Calculated properties

We ran GGA-PBE on KYS$_{2}$ [R$\bar{3}$m, #166] (+1.5% biaxial strain in the (0001) plane) and found that its static permittivity is 13.0.

We ran GGA-PBEsol on alpha-gallium sesquioxide (+2.4% biaxial strain in the (0001) plane, other dimensions held) and found that its static permittivity is 17.8. Experiment gives Ga2O3 (alpha, corundum, R-3c) a static permittivity of 12.14 (film, in the basal plane, 300 K, infrared ellipsometry with LST relation).

We ran GGA-PBE on Ca$_{3}$PbF$_{8}$ [P4/mmm, #123] and found that its static permittivity is 12.1.

When rock-salt strontium monoselenide [Fm$\bar{3}$m, #225] is calculated with GGA-PBEsol, the static permittivity is 11.4. Measurements on it find a static permittivity of 8.5.

When ordered Sn$_{0.5}$Si$_{0.5}$O$_{2}$ [Cmmm, #65] (-0.8% uniaxial strain along [100]) is calculated with GGA-PBEsol, the static permittivity is 13.1.

We ran GGA-PBEsol on ordered Ga$_{0.25}$Al$_{0.75}$N [P$\bar{4}$3m, #215] (at 4 GPa) and found that its static permittivity is 8.7.

We ran PBE+D3(BJ) on ordered W$_{0.5}$Mo$_{0.5}$S$_{2}$ [P$\bar{6}$m2, #187] (+1% biaxial strain in the (0001) plane) and found that its static permittivity is 12.4.

We ran GGA-PBEsol on Ta$_{2}$O$_{5}$ (ditantalum pentoxide) [Pbam, #55] (-1% biaxial strain in the (001) plane) and found that its static permittivity is 12.7. As measured, unstrained Ta2O5 (amorphous) has a static permittivity of 25.